Simulation summary

Crystal; Case; Theory; CBM depth below vacuum [eV]; observed
gallium mononitride (10-10) surface; slab thickness = 5.5 Å; vdW-DF-cx; 3.93; electron affinity = 4.06 eV ((10-10) face, scanning tunnelling spectroscopy in vacuum)